Compound  Symmetry  Case  Method  Remark  Result  measured
Y3NiAl4  Im-3m  -  GGA-PBEsol  -  incompressibility 71 GPa  -
RbMgCl3  Pm-3m  -  WC  without LO-TO splitting  maximum zone-center phonon frequency (no LO-TO splitting) 291 cm^-1  -
alpha-elemental tin  Fd-3m  uniaxially strained by -3% along [110]  GFN1-xTB (tight binding)  -  atomic volume 34.1 Å^3/atom  unstrained Sn (Fd-3m): volume = 34.19 Å³/atom (diffraction)
Ti2Ru3Al  P4/mmm  +3.6% biaxial strain parallel to (001)  GGA-PBEsol  -  mean density of states in a window of roughly ±0.2 eV centred on EF 0.481 states/eV per atom; E_strained − E_unstrained 47.84 meV atom⁻¹; mean in-plane stress σ∥ (positive = tensile) 14.60 GPa  -
ordered Mg0.2Cd0.2Zn0.6S  R3m  uniaxially strained by -2% along [1-100]  HSE06  -  calculated band gap 2.82 eV  -
Rb2SCl4IBr  I4mm  -  PBEsol+D3  -  calculated band gap 0.97 eV  -
Lu2PbI2  R-3m  -  BEEF-vdW  -  atomic volume 37.1 Å^3/atom  -
AgGaSe2O8  C2/m  -  GGA-PBEsol  doubtful  ⟨ε∞⟩ 3.823; directionally averaged long-wavelength refractive index 1.955  -
TaAg  P4/mmm  -  HSE06  -  E_form 0.45 eV atom⁻¹  -
WMoGeSi3  Cm  -  GGA-PBEsol  -  isotropic aggregate VP 7.226 km s⁻¹; vt (polycrystal) 4.567 km s⁻¹; Debye temperature from elastic constants 625.3 K  -
BaAg2Al3  P6/mmm  -  HSE06  -  E_form -0.25 eV atom⁻¹  -
ZrMo2SiC4  P3m1  -  GGA-PBEsol  without LO-TO splitting  maximum zone-center phonon frequency (no LO-TO splitting) 753 cm^-1  -
Ca6TiO8  Fm-3m  -  r²SCAN  -  mass per unit volume 3.312 g/cm³; nearest-neighbor distance averaged over all atoms 2.192 Å; lattice parameter a 9.416 Å; mean bond length between the Ti site and its 6 nearest neighbours 2.006 Å  -
Bi2GeO5  Cmc21  -  r²SCAN  -  first-shell O bond distance (max.) 2.778 Å  -
BaZnInSn  R3m  -  AM05  -  mean density of states in a window of roughly ±0.2 eV centred on EF 0.535 states/eV per atom; Fermi velocity averaged over the Fermi surface 5.041 10⁵ m/s  -
VNi2Sn  Fm-3m  on the lattice of NbNi2Sn  GGA-PBEsol  -  magnetic moment 0.23 μB/atom  -
SrCa3Zn2  P4mm  -  GGA-PBEsol  -  incompressibility 25 GPa  -
ordered AlAs0.6P0.4  R3m  -  MACE-MPA-0 (machine-learned potential)  -  incompressibility 89 GPa  -
HfPt2Si2  I4/mmm  -  PET-OMat-S (machine-learned potential)  -  lowest optical-branch frequency at the BZ center (negative for an imaginary mode) 14.84 cm^-1  -
Mo2Ga2C  P63/mmc  -  PET-OMAD-S (machine-learned potential)  -  atomic volume 14.2 Å^3/atom  -
Na2CdSiS3Te  Cm  -  HSE06  -  mass per unit volume 3.336 g/cm³; nearest-neighbor distance averaged over all atoms 2.393 Å; lattice parameter a 8.033 Å; b lattice parameter 7.867 Å; unit-cell parameter c 7.006 Å; conventional-cell β 112.7 °  -
CdHg4Se4Te  I-4m2  -  GGA-PBEsol  -  lowest optical-branch frequency at the BZ center (negative for an imaginary mode) 16.07 cm^-1  -
BaIrRhO6  P312  uniaxially strained by -0.5% along [0001]  r²SCAN  -  atomic volume 14.8 Å^3/atom  -
D022 NbPd3  I4/mmm  -1.5% (110) biaxial strain, out-of-plane dimension fixed  r2SCAN+SOC  -  mean density of states in a window of roughly ±0.2 eV centred on EF 0.437 states/eV per atom; Fermi velocity averaged over the Fermi surface 4.844 10⁵ m/s; E_strained − E_unstrained 11.28 meV atom⁻¹; mean in-plane stress σ∥ (positive = tensile) -8.242 GPa  -